Simulation summary

With DFT-HSE06, we obtain for Ge1 Na2 Pb1 Se4 (space group #8) (biaxially strained by +2.25% in the (010) plane, cell otherwise fixed) a computed Eg^dir of 2.376 eV.
Calculations on Pt1 Sn1 Zr1 (space group #216) (uniaxial strain ε = +3% along [001]) with DFT-HSE06 yield a computed Eg^dir of 2.051 eV, an E_strain of 9.524 meV/atom and a uniaxial stress (tension positive) of 4.761 GPa.
Calculations on Al1 Nb1 O4 (space group #216) with SCAN+rVV10 yield a computed Eg^dir of 5.489 eV.
With DFT (LDA), we obtain for NaPdO6Br (space group P312) a computed Eg^dir of 1.591 eV.
With DFT-HSE06, we obtain for CuInTe2 (space group I-42d) (-2% uniaxial strain along [100]) a computed Eg^dir of 0.982 eV, an E_strain of 1.368 meV/atom and a uniaxial stress (tension positive) of -0.710 GPa. In the lab, unstrained CuInTe2 (I-42d) shows a band gap of 0.98 eV.
Calculations on Br6 K3 Lu1 (space group #146) with DFT-PBEsol yield a computed Eg^dir of 4.546 eV.
With DD-r2SCANH, we obtain for In2 Te4 Zn1 (space group #111) a computed Eg^dir of 1.648 eV. As measured, In2 Te4 Zn1 (phase not stated) has a smallest direct gap of 1.87 eV (300 K, unpolarized, reflection).
Calculations on Ag2 Al2 S1 Se3 (space group #5) with WC yield a computed Eg^dir of 1.272 eV.
With HSE06+D3(BJ), we obtain for In1 S3 Sb1 (space group #36) a computed Eg^dir of 1.758 eV.
Calculations on Ga1 Mg1 O4 Y1 (space group #74) (using the MgScGaO4 cell parameters) with DFT-HSE06 yield a computed Eg^dir of 4.944 eV.
With HISS, we obtain for ordered Hg0.8Cd0.2S (space group #160) (using the Hg4ZnS5 cell parameters) a computed Eg^dir of 1.095 eV.
With HISS, we obtain for Ga5P3Sb2 (space group Imm2) a computed Eg^dir of 1.272 eV.
Calculations on Au3 K1 S2 (space group #164) with B1WC yield a computed Eg^dir of 2.959 eV.
Calculations on Al3BNP3 (space group Cm) with MS2 yield a computed Eg^dir of 0.586 eV.
Calculations on Cs5 F2 H3 (space group #12) (+2.4% isotropic strain within the (001) plane) with DFT-HSE06 yield a computed Eg^dir of 3.905 eV.
With DD-RSH-CAM, we obtain for Br4 Cs3 Fr1 (space group #65) (-0.75% isotropic strain within the (010) plane) a computed Eg^dir of 7.452 eV.